Crystal, Symmetry, Case, Functional, Remark, Result, observed
La2MnAlO6, P4/mmm, -, DFT (LDA), -, lattice constant a 3.756 Å; cell length c 7.532 Å; density ρ 7.123 g/cm3; avg. NN distance r_NN 2.028 Å, -
GeBi2Se2Te2, Imm2, -, PET-OMAD-S (machine-learned potential), -, enthalpy of formation -0.14 eV per atom, -
LiAgTa2O6, R3, -, MS2, doubtful: it includes the strain energy of another functional's geometry, enthalpy of formation -2.30 eV per atom, -
LuIr3B2, P6/mmm, -, DFT-PBEsol, -, enthalpy of formation -0.69 eV per atom, -
InB7N8, Imm2, -, PBE+D3(BJ), -, V/N 10.3 A^3/atom, -
Hg2SSe, P-4m2, "+1% biaxial strain parallel to (001), zero out-of-plane strain", DFT-PBEsol, -, calculated bandgap 0.00 eV, -
InF3, R-3c, at 15 GPa, AM05, -, V/N 11.8 A^3/atom, InF3 (R-3c) at ambient pressure: volume = 15.19 Å³/atom (diffraction)
Ge9Si2C5, Pm, at 12 GPa, optB88-vdW, -, calculated bandgap 0.00 eV, -
SnSSe, P2/m, "+3% uniaxial strain along [001], other dimensions held", PBE+D3(BJ), -, ΔE vs. the undeformed cell 7.091 meV per atom; uniaxial normal stress (compression negative) 3.096 GPa, -
Sc2CuS3Se, P-6m2, +1.5% uniaxial deformation along [11-20], DFT-PBEsol, -, total magnetic moment per atom 0.00 μB per atom, -
willemite-II Si3N4, I-43d, -, DFT-r2SCAN, doubtful: it includes the strain energy of another functional's geometry, total energy with respect to the P31c structure 96.31 meV per atom, -
rutile NiF2, P42/mnm, -, HSE03, -, "calculated direct gap E_g,dir 5.584 eV; largest single-site spin moment (m_max) 1.791 μ_B", "band gap = 9.0 eV, ordered moment = 1.96 μB (rutile with small orthorhombic distortion below TN, single crystal, for Ni, 10 K, high-energy nonresonant magnetic x-ray diffraction)"
CoZnSe2, Cm, -, DFT-PBEsol, -, enthalpy of formation -0.27 eV per atom, -
Ga2NAs, P3m1, -, DFT-PBEsol, -, calculated bandgap 0.00 eV, -
HfZrO4, P-4m2, -, HSE03, -, calculated bandgap 5.63 eV, -
Na2ScBiSb, P4/nmm, -, DFT-r2SCAN, -, average DOS within approximately ±0.2 eV of the Fermi level 0.830 states/eV per atom, -
Ru2N, R-3m, -, DFT-PBEsol, -, average DOS within approximately ±0.2 eV of the Fermi level 0.997 states/eV per atom; ⟨v_F⟩ 4.632 10⁵ m/s, -
orthorhombic tridymite (SiO2), C2221, +1.2% (001) biaxial strain, PET-MAD-S 1.6 (machine-learned potential), -, V/N 15.2 A^3/atom, unstrained SiO2 (C2221): volume = 15.08 Å³/atom (diffraction)
CuPt-ordered GaAlAs2, -, at 0.5 GPa, DFT (LDA), -, lowest q = 0 optical phonon frequency ν_opt (minus sign if imaginary) 64.42 1/cm, -
Cs2Ag2TiS4, P42/mcm, -, DFT-PBEsol, -, enthalpy of formation -1.05 eV per atom, -
24R-SiC, R3m, +2.4% biaxial strain in the (10-10) plane, PET-MAD-S 1.6 (machine-learned potential), -, ΔE vs. the undeformed cell 17.80 meV per atom; average of the two in-plane principal stresses (tension taken as positive) 11.22 GPa, -
BaSrF4, P4/mmm, +2% (100) biaxial strain, DFT-HSE06, -, calculated bandgap 8.30 eV, -
fluorite-type GeO2, -, at 6 GPa, DFT (LDA), -, density ρ 6.746 g/cm3; avg. NN distance r_NN 2.030 Å; shortest interatomic distance involving Ge 2.030 Å, GeO2 (amorphous) at ambient pressure: density = 3.63 g/cm³ (290 K)
rock salt TaC, -, -, DFT-PBE, -, bulk modulus 330 GPa, bulk modulus = 330 GPa
GeSSe, P3m1, -, PBE+D3(BJ), -, V/N 20.8 A^3/atom, -
Ga2AsSb, Pmm2, -2% (001) biaxial strain, DFT-PBE, -, longest Sb–neighbour distance in the first coordination sphere 2.664 Å; out-of-plane strain normal to (001) 1.740 %, -
HfZr2TiO8, C222, -, DFT-PBE, -, "calculated direct gap E_g,dir 3.028 eV", -
MgAgAs-type ErNiSb, -, -2.25% (001) biaxial strain, PET-OMat-S (machine-learned potential), -, V/N 20.2 A^3/atom, unstrained ErNiSb (F-43m): volume = 20.55 Å³/atom (diffraction)
BaCaTi2O6, P4/mmm, at 4 GPa, DFT-PBE, -, effective mass of electrons 0.58 m_e, -
NbMoIr6, P-6m2, -, SevenNet-0 (machine-learned potential), without LO-TO splitting, maximum zone-center phonon frequency (no LO-TO splitting) 151 1/cm, -
YCl3, -, "sheet, biaxially strained in plane by +0.75%", HSE06@PBE, -, ionization energy 9.40 eV, -
Rb5CuSe3, P-62m, +1% biaxial strain in the (11-20) plane, DFT-HSE06, -, calculated bandgap 1.27 eV, -